Calculated properties

| Compound | Symmetry | Theory | Remark | Highest Γ-point phonon frequency [1/cm] | experiment |
|---|---|---|---|---|---|
| WTe₂ (tungsten telluride) | Pmn2₁, #31 | r²SCAN+rVV10, harmonic | without LO-TO splitting | 240 | - |
| rock salt chromium mononitride | - | r²SCAN+D4 | without LO-TO splitting | 390 | CrN (Fm-3m): highest zone-centre phonon 403 cm⁻¹ (film, 300 K, far-infrared ellipsometry) |
| orthorhombic palladium diselenide | - | PET-OMAD, harmonic, on a structure that the potential relaxed and DFT didn't | without LO-TO splitting | 191 | highest zone-centre phonon 271.5 cm⁻¹ (orthorhombic puckered pentagonal layered, 300 K, Raman) |
| wolframite nickel(II) tungstate | - | RPBE | without LO-TO splitting | 807 | highest zone-centre phonon 887 cm⁻¹ (powder, Raman scattering) |
| trigonal lithium hexafluorozirconate | - | revPBE | without LO-TO splitting | 541 | - |
| scheelite-type strontium molybdate | I4₁/a, #88 | BLYP | without LO-TO splitting | 854 | highest zone-centre phonon 886 cm⁻¹ (powder, FT-Raman) |
| Ag₂WO₄ (silver tungsten oxide) | Pnn2, #34 | GGA-PBE | without LO-TO splitting | 856 | Ag2WO4 (Fd-3m): highest zone-centre phonon 912 cm⁻¹ (powder, micro-Raman) |
| scheelite-type calcium molybdate | - | rev-vdW-DF2 | without LO-TO splitting | 864 | highest zone-centre phonon 880 cm⁻¹ (scheelite, powder, Raman) |
| B1 rubidium chloride | - | B3LYP | without LO-TO splitting | 102 | RbCl (Fm-3m): highest zone-centre phonon 118 cm⁻¹ (film, far-infrared transmission) |
| AgGaTe2 | I-42d | vdW-DF-cx | without LO-TO splitting | 199 | - |
| cubic perovskite strontium titanium oxide | - | GGA-PBEsol | without LO-TO splitting | 533 | highest zone-centre phonon 546.1 cm⁻¹ (cubic perovskite, single crystal, 300 K, FTIR reflectivity) |
| cubic BZO | - | r²SCAN+rVV10 | without LO-TO splitting | 508 | highest zone-centre phonon 516 cm⁻¹ (cubic perovskite, single crystal, infrared reflectivity with Kramers-Kronig analysis) |
| calcite-type FeBO3 | R-3c | rVV10 | without LO-TO splitting | 1122 | - |
| hcp zinc | - | r²SCAN+D4 | without LO-TO splitting | 161 | highest zone-centre phonon 4.57 THz (hcp, 80 K, Γ3+ mode) |
| brucite (magnesium dihydroxide) | - | vdW-DF-cx | without LO-TO splitting | 3655 | highest zone-centre phonon 3697 cm⁻¹ (brucite, powder, FTIR) |
| gahnite (zinc aluminate) | - | optB86b-vdW | without LO-TO splitting | 752 | highest zone-centre phonon 758 cm⁻¹ (single crystal, Raman) |
| KF (potassium fluoride) | Fm3̄m, #225 | AM05 | without LO-TO splitting | 162 | highest zone-centre phonon 185.8 cm⁻¹ |
| rock-salt SrSe | Fm-3m | GGA-PBEsol | without LO-TO splitting | 136 | zone-centre TO phonon 141 cm⁻¹ |
| rock salt lead(II) telluride | Fm3̄m, #225 | PET-MAD, harmonic, on a structure that the potential relaxed and DFT didn't | without LO-TO splitting | 35 | highest zone-centre phonon 31.7 cm⁻¹ (a transverse optical mode, at 300 K) |
| SiP2O7 | Pa-3 | PBEsol, harmonic, on the crystal relaxed again in that | without LO-TO splitting | 1328 | highest zone-centre phonon 1234 cm⁻¹ (cubic, polycrystal, Ag mode, Raman spectroscopy) |
| pyrope (Mg₃Al₂Si₃O₁₂) | - | optB86b-vdW | without LO-TO splitting | 1033 | - |
| monoclinic dicopper tin trisulfide | - | optB88-vdW | without LO-TO splitting | 329 | - |
| zinc blende silicon carbide | - | B3LYP | without LO-TO splitting | 793 | highest zone-centre phonon 797.5 cm⁻¹ (3C (zinc blende), 292 K, FTIR reflectance) |
| SbSeI | Pnma | revPBE+D3 | without LO-TO splitting | 208 | SbSeI (Pnma): highest zone-centre phonon 206 cm⁻¹ (film, Raman scattering) |